H-phase Ti2CS was studied in HSE06+D3, where its formation energy from the elements equals -1.52 eV/atom.

monoclinic SrCrO4 was studied in AM05, where its lattice parameter a equals 6.725 Å, its cell parameter along the b axis equals 7.420 Å, its c equals 8.587 Å and its beta equals 126.05 degrees. When it is measured, a = 7.065, b = 7.376, c = 6.741 Å (monazite-type, P21/n setting, powder XRD, on the paper's own axes).

YB4 in No. 127 was studied in SCAN, where its formation energy from the elements equals -0.64 eV/atom. As measured, it has a formation enthalpy of -261.7 kJ/mol (UB4 type, 298 K, reaction calorimetry with Pt).

Na6Si3OS8 in No. 14 was studied in r2SCAN+D3, where its formation energy from the elements equals -1.40 eV/atom.

YBCO (Ba2YCu3O7) was studied in r2SCANh, where its lattice parameter a equals 3.829 Å, its cell parameter along the b axis equals 3.852 Å and its c equals 11.641 Å. In the lab, it shows a = 3.814, b = 3.881, c = 11.639 Å (diffraction, on the paper's own axes).

Within optB88-vdW, LuNiC2 in Amm2 is found to have a longitudinal sound velocity of 5.72 km/s, a shear sound velocity of 3.29 km/s and a T_Debye of 477 K. In experiments on LuNiC2 (monoclinic CDW superstructure, Cm), the Debye temperature is 500 K (single crystal, calorimetric, low temperature specific heat).

half-Heusler HfNiSn in No. 216 was studied in HSE06, corrected for spin-orbit coupling, where its calculated smallest direct gap equals 1.23 eV.

Within HSEsol, tolbachite (CuCl2) is found to have a cell volume per atom of 23.1 Å3/atom. In experiments on CuCl2 (C2/m), the volume is 21.92 Å³/atom (diffraction).